[GFN1-xTB (tight binding)] ordered Ge₀.₂₅Si₀.₇₅ (space group P2₁/m, no. 11), at 3 GPa (remark: without LO-TO splitting): highest zone-center phonon = 472 cm-1 [experiment: Ge0.25Si0.75 (diamond-type random alloy, Fd-3m): highest zone-centre phonon = 502 cm⁻¹ (film, 300 K, Raman scattering)]
[MACE-MPA-0 (machine-learned potential)] BiFeO₂S (space group P4mm, no. 99) (remark: not the ground state; without LO-TO splitting): highest zone-center phonon = 463 cm-1
[PET-OMat-S (machine-learned potential)] Zr3CN2 (space group Immm) (remark: without LO-TO splitting): highest zone-center phonon = 565 cm-1
[PET-OMat-S (machine-learned potential)] TiWCu₃Ni₃ (space group Pmm2, no. 25) (remark: without LO-TO splitting): highest zone-center phonon = 261 cm-1
[MACE-MPA-0 (machine-learned potential)] ZrSiGe₂ (space group Pmm2, no. 25) (remark: without LO-TO splitting): highest zone-center phonon = 304 cm-1
[MACE-MPA-0 (machine-learned potential)] Ba₂RuTaO₆ (space group Fm3̄m, no. 225) (remark: without LO-TO splitting): highest zone-center phonon = 721 cm-1
[PBE+D3(BJ)-ATM] SnZrO₃ (space group R3m, no. 160), -0.5% biaxial strain in the (0001) plane (remark: without LO-TO splitting): highest zone-center phonon = 582 cm-1
[MACE-MPA-0 (machine-learned potential)] Y₃Sc₂AlN₆ (space group P3m1, no. 156) (remark: without LO-TO splitting): highest zone-center phonon = 615 cm-1